Computed values

| compound | symmetry | functional | result | expt. |
|---|---|---|---|---|
| rhombohedral Ca<sub>2</sub>AsI | R-3m | r2SCAN+rVV10 | average on-site IFC (Ca) 72 N/m; average on-site IFC (As) 105 N/m; average on-site IFC (I) 36 N/m | - |
| orthorhombic Sn<sub>2</sub>Au | Pbca | r2SCAN | mean atomic volume 25 Å³/atom | volume = 23.88 Å³/atom (diffraction) |